First-principles data

With GGA-PBEsol, we obtain for BiNbAs2I2 (Imm2, no. 44) (remark: doubtful: the average over energy may be far from the value at the Fermi level itself, and can even change the other way) an electronic density of states near the Fermi level (within about 0.4 eV) of 0.316 states/eV per atom. With Stillinger-Weber (force field), we obtain for Cd5Se4Te (Imm2) a V/N of 28.9 Å^3/atom. With r²SCAN, we obtain for ZnCdW2O8 (P2) (-1.6% uniaxial strain along [100]) a theoretical band gap of 3.30 eV. Calculations on Co4GeSi3 (Pm, no. 6) (external pressure of 16 GPa) with GGA-PBE yield an electronic DOS g(EF) of 0.537 states/eV per atom, a spin polarization near the Fermi level of -15.86 % and a maximum local spin moment of 0.295 Bohr magnetons. With r²SCAN, we obtain for Cd4Se3Te (Cm, no. 8) a shortest Cd nearest-neighbour distance of 2.646 Å and a longest Cd–neighbour distance in the first coordination sphere of 2.826 Å. Calculations on B1 lithium chloride (-1% isotropic strain within the (001) plane) with GW (G₀W₀@LDA) yield a theoretical band gap of 9.24 eV. When unstrained LiCl (rock salt, Fm-3m) is measured, the band gap is 9.4 eV (mostly low-temperature values). With r²SCAN, we obtain for hafnium titanium silicide (HfTi3Si4) (P2_1/m, no. 11) an a of 6.614 Å, a lattice constant b of 3.663 Å, a cell length c of 10.13 Å, a density of 5.880 g/cm³, a mean nearest-neighbour distance of 2.496 Å and an angle β between the conventional lattice vectors a and c of 90.51 degrees. Calculations on cubic perovskite BaNbO3 (Pm-3m, no. 221) with PET-OMat-S (machine-learned potential) yield a longitudinal wave speed cL in a polycrystal of 6.493 km s⁻¹, a transverse sound velocity vt of the polycrystalline aggregate of 3.608 km s⁻¹ and a Debye temperature from elastic constants of 492.7 K. With PBE+U, we obtain for manganese iron gallium oxide (MnFeGaO4) (Imma, no. 74) a heat of formation of -2.02 eV atom⁻¹. With GGA-PBE, we obtain for Mn2Fe3Pt4Ni3 intermetallic (Amm2, no. 38) (uniaxial strain ε = +3% along [001]) an a of 3.624 Å, a lattice constant b of 16.16 Å, a cell length c of 5.532 Å, a density of 12.65 g/cm³, a mean nearest-neighbour distance of 2.614 Å and a shortest Pt nearest-neighbour distance of 2.622 Å. Calculations on sodium gold telluride (NaAuTe) (P6_3/mmc, no. 194) with optB88-vdW yield a V/N of 27.6 Å^3/atom. Experimentally, it has a volume of 25.54 Å³/atom (diffraction). With DFT-LDA, we obtain for zinc tin oxide (ZnSnO2) (P4mm, no. 99) a heat of formation of -1.38 eV atom⁻¹.